Simulation summary

rhombohedral zinc silicon nitride (R-3m), -3% biaxial strain in the (0001) plane by HSE06@PBE -> calculated minimum direct band gap 4.519 eV
trigonal ZnCd₄MgS₆ (P3m1), -1.2% biaxial strain in the (10-10) plane by DFT-PBEsol -> calculated minimum direct band gap 1.341 eV
tetragonal ZrHfMg₂O₆ (P4/mmm) by DFT-PBE -> calculated minimum direct band gap 1.048 eV
rhombohedral GaInSe₂ (R3m), -2.4% biaxial strain in the (0001) plane by PBE0@PBE -> calculated minimum direct band gap 2.021 eV
Sb₄Se₃Te₃, nanosheet, +0.75% uniaxial strain along a shortest lattice vector by DFT-PBE -> calculated minimum direct band gap 0.899 eV
monoclinic HfGe₂Si₃N₈ (C2) by PBE0@PBE -> calculated minimum direct band gap 4.188 eV
GaAlBN3 (P3m1) by PW91 -> calculated minimum direct band gap 3.527 eV
YAlO3 (Imma), +1.5% uniaxial strain along [001] by DFT-PBE -> calculated minimum direct band gap 4.270 eV
monoclinic AuLiI₄ (P2₁/c), +1% biaxial strain in the (001) plane by DFT (LDA) -> calculated minimum direct band gap 0.433 eV
trigonal WGeSi₂O₈ (P3m1) by PBE0@PBE -> calculated minimum direct band gap 4.341 eV
CaCdBr4 (P2/m), +3% uniaxial strain along [001] by GLLB-SC -> calculated minimum direct band gap 5.021 eV
hexagonal silicon dioxide (P6₄22), +1% uniaxial strain along [11-20] by PBE0@PBE -> calculated minimum direct band gap 8.499 eV [lab value: unstrained SiO2 (P42/mnm): optical gap 8.75 eV (single crystal, 290 K, optical absorption threshold)]
tetragonal PbZrSr₂O₆ (P4/mmm) by DFT-PBEsol -> calculated minimum direct band gap 1.271 eV
parascandolaite (potassium magnesium trifluoride), +3% biaxial strain in the (001) plane, other dimensions held by GW (G0W0 from LDA) -> calculated minimum direct band gap 11.52 eV
orthorhombic lead scandium antimonate (Amm2) by RPBE -> calculated minimum direct band gap 0.506 eV
γ-phosphorus(V) nitride, at 2 GPa by HSE06@PBE -> calculated minimum direct band gap 4.749 eV